How well do first-principles methods describe C18H12Lu2O14 (P-1)?

Volume: expt.: 10.74 Å³/atom (295 K, diffraction) | calculated: r²SCAN+rVV10 10.36 Å³/atom